DFT results

Q: What does PBEsol give for monoclinic lithium metavanadate?
A: The calculated least direct gap is 3.17 eV.
In experiments on LiVO3 (C2/c), the band gap is 3.1 eV (powder, 295 K, diffuse reflectance).

Q: What does HSE06 give for corundum-type gallia?
A: The calculated least direct gap is 4.88 eV.
In experiments on Ga2O3 (R-3c), the smallest direct gap is 5.3 eV (α (corundum)).

Task: estimate the r²SCAN+rVV10 result for LaYSe3 [Pnma] (nonmagnetic calculation).
Answer: calculated least direct gap 0.85 eV

Q: What does HSE06 give for Ga9Sb7Se9 [P3]?
A: The calculated least direct gap is 1.26 eV and the calculated band gap with spin-orbit coupling is 1.12 eV.

Task: estimate the r²SCAN result for Yb2ScTaO6 [R3].
Answer: calculated least direct gap 0.48 eV

Q: What does HSE06 give for NaMgZnBeScSe5 [P1]?
A: The calculated least direct gap is 2.33 eV.

Q: What does HSE06+D3 give for GaAlTe2 [R3m]?
A: The calculated least direct gap is 1.82 eV, the calculated band gap with spin-orbit coupling is 0.92 eV, the density is 5.05 g/cm³ and the energy above competing phases is 7 meV/atom.

Task: estimate the HSE06 result for tetragonal LaOF [P4/nmm].
Answer: calculated least direct gap 6.45 eV and calculated band gap with spin-orbit coupling 6.36 eV

Task: estimate the HSE06 result for Ca4ZnO5 [I4/m].
Answer: calculated least direct gap 4.94 eV

Task: estimate the HSE06 result for Mg10Ni3O16 [C2/m].
Answer: calculated least direct gap 3.18 eV, density 3.95 g/cm³ and energy above competing phases 47 meV/atom

Q: What does HSE06 give for Ag3Al5S9 [P1]?
A: The calculated least direct gap is 3.03 eV.

Q: What does HSE06 give for Y2Te3O12 [Pbcn]?
A: The calculated least direct gap is 5.04 eV, the calculated band gap with spin-orbit coupling is 5.04 eV, the density is 3.52 g/cm³ and the energy above competing phases is 90 meV/atom.

Task: estimate the HSE06+D3 result for BN (boron nitride) [P63/mmc].
Answer: calculated least direct gap 5.51 eV, density 2.17 g/cm³ and energy above competing phases 41 meV/atom
Measurements on it find a density of 2.25 g/cm³ (hexagonal, theoretical). Measurements on BN (hexagonal (layered), P63/mmc) find a smallest direct gap of 6.42 eV (film, 300 K, photocurrent excitation spectroscopy).

Q: What does HSE06 give for Ac2TiO5 [Pna21]?
A: The calculated least direct gap is 5.32 eV and the calculated band gap with spin-orbit coupling is 5.13 eV.

Q: What does PBEsol give for Cs2Ga2Te5 [C2/c]?
A: The calculated least direct gap is 1.42 eV.

Q: What does HSE06 give for Ruddlesden–Popper SrDy2Al2O7 (remark: 4f levels left out)?
A: The calculated least direct gap is 5.96 eV and the calculated band gap with spin-orbit coupling is 5.51 eV.

Q: What does HSE06 give for BaCa2O3 [P-3m1]?
A: The calculated least direct gap is 4.07 eV and the calculated band gap with spin-orbit coupling is 3.84 eV.

Task: estimate the HSE06 result for B2CS [I-42d].
Answer: calculated least direct gap 2.21 eV, density 3.13 g/cm³ and energy above competing phases 81 meV/atom

Q: What does HSE06 give for KBe6I13 [R-3]?
A: The calculated least direct gap is 3.69 eV.

Task: estimate the HSE06 result for CsBa2Sr2Ca2H5S4 [I4/mmm].
Answer: calculated least direct gap 3.54 eV

Q: What does HSE06 give for AlAs [P63]?
A: The calculated least direct gap is 2.61 eV.
In experiments on AlAs (phase not stated), the smallest direct gap is 3.05 eV (4 K).

Q: What does r²SCAN+rVV10 give for AgInZrS4 [P4122]?
A: The calculated least direct gap is 1.14 eV.

Q: What does HSE06+D3 give for gamma-In2Se3 [P61]?
A: The calculated least direct gap is 1.97 eV, the calculated band gap with spin-orbit coupling is 1.88 eV, the density is 5.62 g/cm³ and the energy above competing phases is -23 meV/atom.
Experiment gives it a band gap of 1.81 eV (γ). Experiment gives In2Se3 (phase not stated) a density of 5.67 g/cm³ (300 K).

Task: estimate the HSE06 result for K9HC13O(OH)8 [P1].
Answer: calculated least direct gap 0.58 eV

Task: estimate the r²SCAN result for Sr2Nb2SiO7 [P21].
Answer: calculated least direct gap 1.40 eV

Q: What does HSE06 give for CaMn2AsN [Cmcm]?
A: The calculated least direct gap is 1.58 eV.

Q: What does HSE06 give for Mn2TiO6 [Pnnm]?
A: The calculated least direct gap is 2.34 eV.

Q: What does HSE06 give for LaOS [Cmce]?
A: The calculated least direct gap is 3.07 eV and the calculated band gap with spin-orbit coupling is 2.50 eV.
As measured, it has a band gap of 2.56 eV (powder, diffuse reflectance).

Task: estimate the HSE06 result for Zn2InSbN4 [I-4].
Answer: calculated least direct gap 1.22 eV and calculated band gap with spin-orbit coupling 1.22 eV

Task: estimate the r²SCANh result for NaZn5S5I [Pca21].
Answer: calculated least direct gap 3.54 eV, density 3.98 g/cm³ and energy above competing phases 35 meV/atom

Q: What does HSE06 give for Te2Se [P63mc]?
A: The calculated least direct gap is 0.85 eV and the calculated band gap with spin-orbit coupling is 0.41 eV.

Task: estimate the HSE06 result for Zn2InAl3Se8 [P1].
Answer: calculated least direct gap 2.86 eV and calculated band gap with spin-orbit coupling 2.75 eV